MACE-MPA-0 (machine-learned potential) predicts that rhombohedral CoPd2PtSe6 [R-3] has a formation energy per atom of -0.25 eV atom⁻¹. PET-OMat-S (machine-learned potential) gives CoNi3Sn2 [P-3m1] a volume of 13.9 Å3/atom. DFT-PBEsol predicts that tetragonal NbCo8 [I4/mmm] (on the lattice of MnCo8) has a calculated bandgap of 0.00 eV. DFT-PBEsol gives tetragonal InSbS2 [P4/mmm] a volume of 22.6 Å3/atom. PET-OMat-S+D3(BJ) (machine-learned potential) gives C6H20Cl2N2O10 [C2/c] (at 3 GPa) a volume of 7.6 Å3/atom. When C6H20Cl2N2O10 (C2/c) at ambient pressure is measured, the volume is 8.63 Å³/atom (150 K, diffraction). SCAN gives cubic HfFeRhAl [F-43m] a volume of 14.2 Å3/atom. SevenNet-0 (machine-learned potential) gives hexagonal ordered Cs2.5K0.5As [P-6m2] a C44 of 5.04 GPa, a polycrystalline Poisson's ratio ν (Hill average) of 0.335, a longitudinal sound speed in the polycrystalline material of 2.032 km s⁻¹, a transverse sound velocity v_t of the polycrystalline aggregate of 1.012 km s⁻¹ and a Debye temperature (elastic) of 92.61 K. r²SCAN+D3(BJ) gives monoclinic Zr2Sn3Se10 [C2/m] (+1.6% uniaxial strain along [010]) a calculated min. direct gap of 0.701 eV. PBEsol+DMFT gives monoclinic NiNb2Se6 [C2/m] a max. long-lived d moment (PM state) of 0.078 μB, a largest instantaneous d-electron local moment of 1.681 μB and a QP mass enhancement of 1.120. PET-OMat-S+D3(BJ) (machine-learned potential) gives rhombohedral CdBeSeTe [R3m] a formation energy per atom of -0.29 eV atom⁻¹. DFT-r2SCAN gives orthorhombic plutonium [Fddd] (+3.6% biaxial strain in the (010) plane) a calculated bandgap of 0.00 eV. In the lab, unstrained Pu (γ, orthorhombic, Fddd) shows a band gap of 0 eV (metallic, no gap). r²SCAN+D3(BJ) gives trigonal V2Pt3S4Se6 [P3m1] a unit cell dimension a of 3.583 angstrom, a c-axis lattice parameter of 27.00 angstrom, a volumetric mass density of 7.130 g cm⁻³, an average distance from each atom to its closest neighbor of 2.455 angstrom, a d_min(Pt–first shell) of 2.404 angstrom and a distance from platinum to the furthest atom in its first coordination sphere of 2.489 angstrom.